DFT results

WCaO4 (P2/c, #13)
functional: r2SCAN meta-GGA
static dielectric constant: 14
experimental value: WCaO4 (I41/a): static permittivity = 10.7 (powder, microwave permittivity measurement)

LaAgMo2O8 (I-4), +3% biaxial strain in the (001) plane
functional: DFT (PBEsol)
static dielectric constant: 16

TiZrBa2O6 (Fm-3m, #225)
functional: r2SCAN+D3(BJ)-ATM
static dielectric constant: 105

AgCuSc2Se4 (Cm, #8), at 6 GPa
functional: r2SCAN meta-GGA
remark: doubtful
static dielectric constant: 17

Zn2CdMgSe4 (I-42m, #121)
functional: r2SCAN meta-GGA
static dielectric constant: 9

NaKHOCl (Pm, #6)
functional: DFT (PBEsol)
static dielectric constant: 7

LaRbO2 (P6_3/mmc, #194)
functional: r2SCAN meta-GGA
static dielectric constant: 18

Cs2RbKH4 (Cmmm)
functional: r2SCAN meta-GGA
static dielectric constant: 13

Ba2OPo (P4/nmm, #129)
functional: DFT (PBEsol)
static dielectric constant: 18

HfCu2BaS4 (I222, #23)
functional: r2SCAN meta-GGA
static dielectric constant: 13

VBaSbO6 (P312, #149)
functional: r2SCAN+D3(BJ)
static dielectric constant: 24

CdAgNaSiS2Se2 (P1, #1)
functional: DFT (PBEsol)
static dielectric constant: 9

tetragonal scheelite VBiO4
functional: r2SCAN meta-GGA
static dielectric constant: 75
experimental value: VBiO4 (monoclinic scheelite): static permittivity = 68 (ceramic, at microwave frequency)

BaGeO3 (R-3, #148), +0.5% biaxial strain in the (11-20) plane
functional: DFT (PBEsol)
static dielectric constant: 16

As4SiS8 (F-43m, #216), at 0.5 GPa
functional: DFT (PBEsol)
static dielectric constant: 24

Ca2BaPSb (P4mm, #99)
functional: DFT (PBEsol)
static dielectric constant: 14

K2AgSb (Cmcm)
functional: r2SCAN meta-GGA
static dielectric constant: 11

VAlO4 (F-43m, #216)
functional: DFT (PBEsol)
static dielectric constant: 4

TlIn2RbSe4 (P-6m2, #187), +1% biaxial strain in the (10-10) plane
functional: DFT (PBEsol)
remark: doubtful
static dielectric constant: 21

Mg2Sr3BaAs2P2 (Cm, #8)
functional: DFT (PBEsol)
remark: doubtful
static dielectric constant: 16

CuCsS (Cmcm, #63), +2.4% uniaxial strain along [010]
functional: DFT (PBEsol)
static dielectric constant: 8

PbBaSO6 (P312, #149)
functional: DFT (PBEsol)
static dielectric constant: 16

SnMgAgNaS4 (I-4, #82)
functional: DFT (PBEsol)
remark: doubtful
static dielectric constant: 8

GaKO2 (P6_3/mmc, #194)
functional: r2SCAN+D3(BJ)-ATM
static dielectric constant: 11